Simulation summary

With vdW-DF3-opt2, we obtain for KLuW [C2/c, monoclinic] a volume of 12.9 Å³/atom. When it is measured, the volume is 12.78 Å³/atom (293 K, diffraction). With GGA-PBEsol, we obtain for orthorhombic barium hydride a volume of 17.6 Å³/atom. In the lab, it shows a volume of 18.54 Å³/atom (diffraction).